## intermetallic AgAl₅ (Pmmm)
r2SCAN results
volume: 16.2 Å³ per atom

## Al₄N₃P (Cm)
r2SCAN results
volume: 12.6 Å³ per atom

## nickel silicide NiSi (P4/nmm)
r2SCAN results
volume: 11.4 Å³ per atom
expt.: NiSi (Pnma): volume = 12.09 Å³/atom (diffraction)

## lithium cadmium aluminum oxide LiCd₂AlO₄ (I4̄2m)
MACE-MPA-0 (machine-learned potential) results
volume: 13.7 Å³ per atom

## rubidium thorium gold telluride Rb₂ThAu₂Te₄ (C2/m)
MS0 results
remark: doubtful: it relaxed to a cell whose proportions differ from the given one's by over 8%
volume: 36.8 Å³ per atom

## ordered In₀.₂₅Al₀.₇₅P₀.₇₅As₀.₂₅ (Pmm2), at 4.5 GPa
r2SCAN results
volume: 21.2 Å³ per atom

## MoGeSi (P4/mmm)
vdW-DF2 results
volume: 15.7 Å³ per atom

## LuMn2O6 (P-31m)
PBEsol results
volume: 10.7 Å³ per atom

## InGa₄AlNP₅ (Cm)
r2SCAN0 results
volume: 19.2 Å³ per atom

## wurtzite MgTe, at 3 GPa
LDA results
volume: 30.5 Å³ per atom
expt.: MgTe (P63mc) at ambient pressure: volume = 33.00 Å³/atom (diffraction)

## intermetallic WCuAl (P3₁12)
mBEEF results
volume: 13.9 Å³ per atom

## cobalt molybdenum nitride CoMoN₂ (P6₃/mmc)
r2SCAN results
volume: 9.6 Å³ per atom

## potassium platinum selenide K₂PtSe₂ (Cmc2₁)
r2SCAN results
volume: 27.9 Å³ per atom

## intermetallic SrPtCu₄ (P6̄m2)
HSE06 results
volume: 16.8 Å³ per atom

## wurtzite-stannite Cu2HgGeS4 (Pmn21)
HISS results
volume: 19.9 Å³ per atom
expt.: Cu2HgGeS4 (I-42m): volume = 19.84 Å³/atom (diffraction)

## GaPSSe₃ (P1), +0.5% biaxial strain in the (001) plane
AM05 results
volume: 25.9 Å³ per atom

## KBC (P6₃/mmc)
SevenNet-l3i5 (machine-learned potential) results
volume: 11.7 Å³ per atom

## ordered Ta₀.₅Nb₀.₅V₅ (C2/m)
r2SCAN results
volume: 14.1 Å³ per atom

## chalcopyrite AgGaS2 (I-42d), +2.4% uniaxial strain along [110]
PBEsol results
volume: 21.1 Å³ per atom
expt.: unstrained AgGaS2 (I-42d): volume = 21.15 Å³/atom (diffraction)

## barium zinc tin arsenide Ba₂Zn₂SnAs (P6̄m2)
MACE-MPA-0 (machine-learned potential) results
volume: 30.5 Å³ per atom

## intermetallic Hg₃PtSn₈ (Pm3̄m)
SevenNet-l3i5 (machine-learned potential) results
volume: 29.5 Å³ per atom

## ZnAl2O4 spinel (Fd-3m), -1% biaxial strain in the (110) plane
r2SCAN results
volume: 9.3 Å³ per atom
expt.: unstrained ZnAl2O4 (Fd-3m): volume = 9.44 Å³/atom (diffraction)

## In₂GaTe₂Se (P3̄m1)
HSE06 results
volume: 26.7 Å³ per atom

## vanadium ruthenium silicide VRu₂Si (Fm3̄m)
HSE06 results
remark: not the ground state
volume: 12.7 Å³ per atom

## hafnium tantalum nitride Hf₃TaN (Pm3̄m)
SG4 results
volume: 17.1 Å³ per atom

## magnesium arsenide MgAs₂ (I4₁22)
SCAN results
volume: 23.9 Å³ per atom

## intermetallic Mg₂Ti₂Zr (I4/mmm)
HSE06 results
volume: 20.4 Å³ per atom

## ordered Cd₀.₅Hg₀.₅Te (P4̄m2), 3 + 3 superlattice
r2SCAN+D3(BJ)+SOC results
volume: 34.5 Å³ per atom

## ordered MgSn₀.₅Ge₀.₅O₃ (R3)
r2SCAN results
volume: 10.5 Å³ per atom

## TaAgPtZn (I-4m2)
PET-OMat-S (machine-learned potential) results
volume: 16.3 Å³ per atom

## intermetallic Hf₂PdCu₃ (P4mm)
PBEsol results
volume: 15.1 Å³ per atom

## PF₅ (P6₃/mmc), at 1.5 GPa
rVV10 results
remark: doubtful: two programs disagree under rVV10
volume: 12.1 Å³ per atom